How well do first-principles methods describe 12R-Ba4CeMn3O12?

Volume
- calculated, DFT (r2SCAN): 13.97 Å³/atom
- calculated, r²SCAN+U: 14.04 Å³/atom
- calculated, DFT (PBE): 14.22 Å³/atom
- experiment: 13.88 Å³/atom (diffraction)